Computed values

When ordered Mg0.75Cd0.25H2 (space group #65) is calculated with PBE+D3(BJ), the computed bandgap energy is 2.16 eV.

When the neutral Hf self-interstitial in ZrHfCN (space group #160) (28-atom simulation cell, with respect to the elemental phases) is calculated with MACE-MPA-0 (machine-learned potential), the ΔE_f is 10.25 eV.

When TlCsClI(110) surface (space group #99) (3.5 Å thick film) is calculated with HSE06@PBE, the computed minimum direct band gap is 3.634 eV.

We ran r²SCAN on CrAlTi3N5 (space group #8) and found that its average volume per atom is 9.1 A^3/atom.

When the (001) surface of PdNi (space group Pmmn) (10.8 Å film) is calculated with GGA-PBE, the average nearest-neighbor distance is 2.534 Å, the extent of the slab's atomic coordinates along the surface normal is 9.220 Å and the shortest nearest-neighbor distance is 2.504 Å.

We ran GGA-PBEsol on NaCl-type InTe and found that its average volume per atom is 28.9 A^3/atom. Measurements on it find a volume of 29.22 Å³/atom (diffraction).

When Tl4Al4P4Sb3As (space group P3m1) is calculated with GGA-PBEsol, the E_f is 0.02 eV atom⁻¹.

When a Cl-for-Te substitution in a sheet of TiSTe (1 of 12 replaced) is calculated with GGA-PBEsol (remark: doubtful), the vacuum work function is 5.15 eV.

When a Ge-for-Ga substitution (next to 3 As and 1 P) in CuPt-ordered GaP0.5As0.5 (space group #160) (1 of 14 replaced) is calculated with GGA-PBE, the unit-cell edge length a is 3.995 Å, the lattice parameter c is 19.58 Å, the mean distance between the dopant and its 4 nearest neighbours is 2.478 Å and the change in cell volume per atom is 1.298 %.

We ran WC on a neutral missing Ge atom in ordered Ge0.5Si0.5O2 (space group #65) (24-atom simulation cell, with respect to the elemental phases) (remark: doubtful: it includes the strain energy of another functional's geometry) and found that its ΔE_f is 10.17 eV.

When body-centered tetragonal C(101) surface (H-terminated 8.6 Å slab) is calculated with GGA-PBE, the conduction band minimum below the vacuum level is 0.96 eV.

We ran GGA-PBEsol on an As-for-Se substitution (site 3 of 3) in ordered CdS0.25Se0.75 (space group #6) (As doping level: 16.7%) and found that its unit-cell edge length a is 6.980 Å, its b-axis length is 4.177 Å, its lattice parameter c is 7.410 Å, its mean distance between the dopant and its 4 nearest neighbours is 2.579 Å and its change in cell volume per atom is -0.418 %.

We ran r²SCAN+D3(BJ)-ATM on Sn3ZrLa2K2O12 (space group #107) and found that its E_f is -2.71 eV atom⁻¹.

When NiCoSi4(11-20) surface (space group #166) (3.8 Å thick film) is calculated with rev-vdW-DF2 (remark: doubtful: it includes the strain energy of another functional's geometry), the specific surface energy is 1.67 J m⁻².

We ran PET-MAD-S 1.6 (machine-learned potential) on PtZrSi2 (space group #31) and found that its E_f is -0.76 eV atom⁻¹.

We ran r²SCAN on a neutral H interstitial in MoW2Si6 (space group #21) (36-atom supercell) and found that its computed E_gap (HOMO-LUMO) is 0.000 eV.